Computed values

Cu2MnSnTeSe3 in Cm
functional: SevenNet-0 (machine-learned potential)
mean atomic volume: 25.6 Å³ per atom

Mg2NiO3 in Immm, no. 71, uniaxially strained by -1.5% along [100]
functional: OFR2
mean atomic volume: 9.0 Å³ per atom

CaCu5-type SrPt5
functional: HSE12
mean atomic volume: 18.5 Å³ per atom
measured: volume = 18.35 Å³/atom (diffraction)

AuCuIn2Te4 in I-42m
functional: rev-vdW-DF2
mean atomic volume: 32.9 Å³ per atom

VP4 in C2/c, no. 15
functional: PET-OMat-S (machine-learned potential)
mean atomic volume: 15.8 Å³ per atom

ScHfSb in P4/nmm, no. 129
functional: SOGGA
mean atomic volume: 22.0 Å³ per atom

Ba2MgH6 in P-3m1
functional: PBEsol+D3(BJ)
mean atomic volume: 13.1 Å³ per atom

Mg3ZrPt4 in Im-3m
functional: DFT (PBEsol)
mean atomic volume: 16.3 Å³ per atom

Lu4PdPt3P4 in Fmm2, no. 42
functional: DFT (PBEsol)
mean atomic volume: 17.7 Å³ per atom

La4C4SO3 in Cm, no. 8
functional: DFT-LDA
mean atomic volume: 17.8 Å³ per atom

Ni5GeGa in P4/mmm, no. 123
functional: BLYP
mean atomic volume: 13.2 Å³ per atom

ZrRuFeGe in F-43m, no. 216
functional: SevenNet-0 (machine-learned potential)
mean atomic volume: 14.8 Å³ per atom